| crystal | space group | system | theory | remark | top zone-centre optical mode [1/cm] | experimental value |
|---|---|---|---|---|---|---|
| In6AlN7 | R3m, rhombohedral | - | PBEsol | without LO-TO splitting | 734 | - |
| GaCl3 | P-1, triclinic | external pressure of 3 GPa | LDA | doubtful; without LO-TO splitting | 441 | - |
| ScCuO2 | P-421m, tetragonal | - | PBEsol | without LO-TO splitting | 523 | - |
| KBiTe2 | R3m, rhombohedral | - | r2SCAN | without LO-TO splitting | 132 | - |
| LaSbO4 | I41/a, tetragonal | - | r2SCAN | without LO-TO splitting | 738 | - |
| ZrMo2O8 | C2/c | - | PBEsol | without LO-TO splitting | 1004 | - |
| chalcopyrite CdGeAs2 | I-42d | - | PET-MAD-S 1.6 (machine-learned potential) | without LO-TO splitting | 259 | highest zone-centre phonon = 273.7 cm⁻¹ (room-temperature micro-Raman) |
| NiSnF6 | R-3, rhombohedral | - | PBEsol | without LO-TO splitting | 575 | - |
| RbAsCl3F | P1, triclinic | (001) in-plane biaxial strain of -3% | PBEsol | without LO-TO splitting | 598 | - |
| TaWMoRh | P4mm, tetragonal | - | PET-OMat-S (machine-learned potential) | without LO-TO splitting | 238 | - |
| GaAlB2P4 | Pm, monoclinic | - | MACE-MPA-0 (machine-learned potential) | without LO-TO splitting | 529 | - |
| Zr4N | Cmmm, orthorhombic | - | PET-OMat-S (machine-learned potential) | without LO-TO splitting | 493 | - |
| YSc5AlN7 | R3m, rhombohedral | - | MACE-MPA-0 (machine-learned potential) | without LO-TO splitting | 651 | - |
| In2AlGaS4 | P1, triclinic | - | PBEsol | without LO-TO splitting | 465 | - |
| WSi3C4 | Amm2 | -4.5% biaxial strain in the (001) plane | MACE-MPA-0 (machine-learned potential) | without LO-TO splitting | 767 | - |
| Ca2PF | Pmmn, orthorhombic | (001) in-plane biaxial strain of +3% | HSE06 | without LO-TO splitting | 325 | - |